Simulation summary

1. LuYOsAu in F-43m: PBEsol D_calc 13.64 g/cm³, nearest-neighbor distance averaged over all atoms 2.953 angstrom, unit cell dimension a 6.819 angstrom, Au-site bond length averaged over the 8 nearest neighbours 2.953 angstrom
2. LuOF in R-3m, rhombohedral: PET-OMat-S (machine-learned potential) lowest Γ-point phonon frequency excluding acoustic modes (imaginary reported as negative) 98.87 1/cm
3. SiGe3C4 in P-43m, cubic, (111) in-plane biaxial strain of -1.5%: LDA mean atomic volume 11 Å^3/atom
4. SnGePb4 in P3m1, trigonal: r2SCAN ΔHf 0.2 eV atom⁻¹
5. CdGePBi in R3m, rhombohedral: PBEsol (remark: without LO-TO splitting) maximum zone-center phonon frequency (no LO-TO splitting) 386 1/cm
6. ThCr2Si2-type Rh2BaAs2: PBEsol mean atomic volume 21 Å^3/atom
7. RuFeS4 in P2/m: PBE calculated energy band gap 0.7 eV
8. SnGe2SiO8 in C2/m, monoclinic, +1% strain applied along the [001] axis: PBE+D3(BJ) calculated energy band gap 1.7 eV
9. SiGe in P3m1: AM05 ΔHf 0.0 eV atom⁻¹
10. HfTi3O8 (hafnium titanium oxide) in Pm, monoclinic, (001) in-plane biaxial strain of +1%: PET-OMAD-S (machine-learned potential) strain energy 0.589 meV atom⁻¹, mean in-plane stress (negative in compression) 0.523 GPa
11. TaVSi4 (tantalum vanadium silicide) in P2, monoclinic, (001) in-plane biaxial strain of +3%: LDA unit cell dimension a 4.748 angstrom, unit-cell parameter b 13.19 angstrom, unit-cell parameter c 4.621 angstrom, D_calc 6.891 g/cm³, nearest-neighbor distance averaged over all atoms 2.546 angstrom, minimum first-shell coordination distance d_min of Si 2.500 angstrom
12. Zr3GeO8 in I-42m, tetragonal, -2% strain applied along the [110] axis: PBE unit cell dimension a 5.017 angstrom, unit-cell parameter c 10.62 angstrom, D_calc 5.899 g/cm³, nearest-neighbor distance averaged over all atoms 1.952 angstrom, minimum first-shell coordination distance d_min of O 1.786 angstrom, maximum distance from O to its first-shell neighbors 2.204 angstrom; vs lab value: unstrained Zr3GeO8 (I-42m): a = 5.005, c = 10.452 Å (diffraction)
13. Sr2TiNbO6 (strontium titanium niobium oxide) in P4/mmm, tetragonal, +1% strain applied along the [100] axis: PBE electronic DOS in a window of about ±0.2 eV centered on the Fermi energy 0.206 states/eV per atom, strain energy 1.027 meV atom⁻¹, longitudinal stress in uniaxial tension (+) or compression (−) 2.781 GPa
14. TiWO5 (titanium tungsten oxide) in Pm, monoclinic, (001) in-plane biaxial strain of +2%: optB88-vdW calculated energy band gap 1.3 eV
15. BaPbTi2O6 (barium lead titanium oxide) in P4/mmm, tetragonal, (001) in-plane biaxial strain of -2.25%: PBE (remark: doubtful: it includes the strain energy of another functional's geometry) strain energy 30.90 meV atom⁻¹
16. W3Hf2Si10 (tungsten hafnium silicide) in C2/m, monoclinic: r2SCAN electronic DOS in a window of about ±0.4 eV centered on the Fermi energy 0.245 states/eV per atom
17. TiMoSi2 in Pmm2: RPBE calculated energy band gap 0.0 eV
18. MnAl2B6 (manganese aluminum boride) in R-3m, rhombohedral: PBE mean atomic volume 8 Å^3/atom
19. Zn4Se2STe in Pm, monoclinic, (010) in-plane biaxial strain of +0.75%: PBE+D4 calculated energy band gap 0.7 eV
20. YVAs2 in P4/mmm, +3% biaxial strain in the (001) plane, other dimensions held: PBEsol calculated energy band gap 0.0 eV
21. WSSe in R3m, rhombohedral, (0001) in-plane biaxial strain of -0.75%: GFN1-xTB (tight binding) lowest Γ-point phonon frequency excluding acoustic modes (imaginary reported as negative) 215.5 1/cm
22. TiYAl2O6 (titanium yttrium aluminum oxide) in P4/mmm, tetragonal: SevenNet-l3i5 (machine-learned potential) (remark: without LO-TO splitting) maximum zone-center phonon frequency (no LO-TO splitting) 834 1/cm
23. HgZnSeTe in R3m, rhombohedral: r2SCAN (remark: without LO-TO splitting) maximum zone-center phonon frequency (no LO-TO splitting) 174 1/cm
24. Ba2CaOsO6 (barium calcium osmium oxide) in Fm-3m, cubic: revTPSS (remark: not the ground state) electronic DOS in a window of about ±0.2 eV centered on the Fermi energy 0.457 states/eV per atom, spin polarisation of the electronic states near the Fermi level 84.46 %, largest single-site spin moment (m_max) 1.283 μ_B